Calculated properties

HSE06 gives Ag6GaSn (No. 123) (remark: doubtful) a density of states N(E) averaged over approximately EF ± 0.4 eV of 0.239 states/eV per atom.

BEEF-vdW predicts that the neutral point defect v_Sr (8-fold site) in Sr4Mg3Al (No. 123) (32-atom host supercell) has a density of states N(E) averaged over approximately EF ± 0.4 eV of 0.837 states/eV per atom.

r²SCAN predicts that Sc substituting for Mg in MgMoN2 (P63/mmc) (25% Sc) (remark: doubtful: the k-mesh, or the interpolation on it, may be too coarse) has an average bond length at the dopant site (6 nearest neighbors) of 2.178 Å.

PBEsol gives the point defect N_O (site 3 of 4) in Cu2SO5 (No. 12) (1 out of 20) (remark: doubtful: the moment doesn't fit the electron count, so bands are partly filled on this k-mesh) a density of states N(E) averaged over approximately EF ± 0.4 eV of 0.395 states/eV per atom, a DOS spin polarization near EF of -14.66 %, a total magnetic moment per cell of 5.132 μ_B and a highest spin magnetic moment among all atomic sites of 0.622 μ_B.

r²SCAN+SOC predicts that a (11-20)-oriented CaYRh4Sn2 surface (No. 187) (film thickness 11.1 Å) (remark: doubtful: it includes the strain energy of another functional's geometry) has a γ_surf of 1.33 J/m2.

sX-LDA gives SrP2 (P21/c) a theoretical smallest valence-to-conduction band gap at the same k-point of 1.103 eV. In experiments on SrP2 (P21/c), the smallest direct gap is 1.5 eV (UV-vis spectroscopy).

PBEsol+SOC predicts that a (0001) film of NbAu4 (about 12 Å thick ({111} on the underlying cubic axes), with Ag for the outermost Au) has a workfunction of 4.56 eV.

PBEsol gives Pt substituting for Ir in Ca2La2Ir (P2/m) (1 in 6) a density of states N(E) averaged over approximately EF ± 0.4 eV of 0.993 states/eV per atom.

PBEsol gives Hf4InC2As (No. 187) an incompressibility of 154 GPa.

PBEsol predicts that a (110)-oriented W3Mo4 surface (No. 12) (film thickness 8.6 Å) has a workfunction of 4.46 eV.

HSE06 gives a (010) surface slab of IrRhAl4 (thickness t ≈ 7 Å (ordered-cell indices), Ni substitution at the outermost Al sites) (remark: doubtful) a workfunction of 4.33 eV.

PET-MAD-S 1.6 (machine-learned potential) predicts that Ta2Mo2Si2BC5 (No. 8) (near configuration) (remark: doubtful: the cells may differ in a second way, such as a distortion that only some of them made, so their differences needn't come from the stated change) has an E_int of the pair (< 0 for attraction) of -5.871 eV.

r²SCAN predicts that the neutral point defect v_Fr in FrLiPo (No. 129) (24-atom host supercell) has an avg. 1NN radial relaxation around the defect (+ outward, − inward) of -0.058 Å and a displacement d_max of the most displaced host atom of 0.159 Å.

r²SCAN gives the point defect K_Sr in Sr2Pt3NiAl4 (No. 21) (1 out of 6) a density of states N(E) averaged over approximately EF ± 0.4 eV of 0.472 states/eV per atom.

rMS-RPBEl predicts that a (100)-oriented AuAl surface (No. 129) (film thickness 10.6 Å) has a workfunction of 4.44 eV.

r²SCAN gives the neutral point defect v_Zn in TiCu3Zn4 (No. 123) (32-atom host supercell) an avg. 1NN radial relaxation around the defect (+ outward, − inward) of -0.037 Å and a displacement d_max of the most displaced host atom of 0.223 Å.